Simulation summary

B11 TiAu (space group P4/nmm) | r2SCAN meta-GGA | density ρ 12.08 g/cm³ | formation energy with respect to competing phases 6 meV per atom | cohesive energy (E_coh) 4.52 eV per atom | electronic density of states at the Fermi level N(EF) 0.51 per eV per atom
+2%-strained Al22Ga24In2N48 containing C as an impurity | HSE (32% exact exchange) | formation energy ΔEf from strain-free parent binaries 35 meV per cation
FeNiP (space group P-62m, No. 189) | r2SCAN meta-GGA | atomic volume 11.2 Å³ per atom
CaCr4Al8 (space group I4/mmm, No. 139), H at an interstitial site (H_i) | r2SCAN meta-GGA | E_bind (single H interstitial) -0.02 eV | change in cell volume induced by one extra hydrogen atom -0.4 Å3 | H-induced change in net cell magnetic moment (one atom added) 0.00 μB
Ta3BBi (space group Cmcm, No. 63), ISPIN = 1 | r2SCAN+rVV10 | density ρ 14.29 g/cm³ | cohesive energy (E_coh) 7.08 eV per atom | electronic density of states at the Fermi level N(EF) 0.462 per eV per atom
Si: silicon with 3 Si and 1 H added, in charge state +1, structure b144ad | Our DFT code (PBEsol) | energy difference ΔE with respect to the starting configuration 0.02 eV
AlB2-type uranium diboride, (20-21) slab | DFT (PBE) | surface formation energy 2.95 J m-2
vacancy-ordered double perovskite cesium zirconium bromide (space group Fm-3m, No. 225) | rev-vdW-DF2 | density ρ 4.40 g/cm³ | formation energy with respect to competing phases -92 meV per atom
LiZn2GaO4 (space group Pc, No. 7) | r2SCAN meta-GGA | density ρ 5.02 g/cm³ | cohesive energy (E_coh) 4.27 eV per atom
YBi2O4I (space group P4/mmm, No. 123) | HSE06+D3 | atomic volume 17.5 Å³ per atom [experiment: volume 18.14 Å³/atom (diffraction)]
PbVO3Cl (space group P21/c, No. 14), ISPIN = 1 | r2SCAN+rVV10 | heat of formation -2.04 eV per atom
BPSe2S2 (space group P-4, No. 81), Be substituting for B (Be_B) | a hydrogen-like model (on r2SCAN+rVV10's band mass) (remark: a hydrogen-like estimate) | DD-RSH-CAM acceptor transition level of the defect relative to the valence band maximum 0.11 eV | deepest defect level from the nearest band edge (DD-RSH-CAM) 0.11 eV
CuGaS2, doped with 10^17.5 cm⁻³ Be, grown at 950 °C with anion share 1 and copper share 1 and 10^−1.5 bar of hydrogen, annealed at 375 °C | VASP (PBEsol) (remark: hydrogen from H2 or its compound with the anion, whichever gives it the lower chemical potential) | log₁₀ of the charge carried by compensating defects in e per cm³ 18.16 | supersaturation expressed as a chemical potential difference -0.808 eV
4H-SiC grown at T = 1200 °C with anion share 1 and doped with Al to 10^17.4 cm^-3 | HSE06 defect energies in mass action | log₁₀(p/cm⁻³) 16.65 | supersaturation expressed as a chemical potential difference -0.663 eV
IrPtGe (space group Pnma, No. 62), (011) slab | r2SCAN meta-GGA | surface formation energy 1.75 J m-2
LuSeF (space group Pmmn, No. 59) | r2SCAN+rVV10 | density ρ 6.72 g/cm³ | formation energy with respect to competing phases 161 meV per atom | cohesive energy (E_coh) 5.71 eV per atom
alpha-lithium amide (space group I-4, No. 82) | r2SCAN+rVV10 | density ρ 1.24 g/cm³ | formation energy with respect to competing phases -83 meV per atom | cohesive energy (E_coh) 3.36 eV per atom [experiment: density 1.178 g/cm³ (290.65 K)]
KTaN2 (space group P4/nmm, No. 129) | r2SCAN, with faces that PET-OMat relaxed and DFT didn't | energy of formation for a particle size of 5 nm, from surface slabs optimised solely by an ML potential -0.936 eV per atom
AgTaO3 (space group R-3c) | the study of doping limits (r2SCAN, against HSE06's band edges) | EF − EV at the p-type doping limit 1.00 eV | n-type doping limit below the CBM 1.72 eV
bcc Ta | DFT (PBE) | ⟨γ⟩ 2.42 J m-2 | WF spread 429 meV | average surface stress σs 2.25 N/m
FeB-type thorium monosilicide, (010) slab | DFT (PBE) | work function 2.97 eV
GaAs:Be ([Be] = 10^18.7 cm⁻³, growth temperature 900 °C, anion share 0) | Our DFT code (r2SCAN) | log₁₀(p/cm⁻³) 18.70 | acceptor ionization energy EA 0.0202 eV | supersaturation expressed as a chemical potential difference -0.548 eV
RuSi51 (space group R3, No. 146) | r2SCAN meta-GGA | density ρ 2.43 g/cm³ | cohesive energy (E_coh) 4.68 eV per atom
K5Ru4Zn2As6 (space group I4/mmm, No. 139) | r2SCAN+rVV10 | density ρ 5.15 g/cm³ | formation energy with respect to competing phases 18 meV per atom | cohesive energy (E_coh) 3.61 eV per atom | electronic density of states at the Fermi level N(EF) 0.27 per eV per atom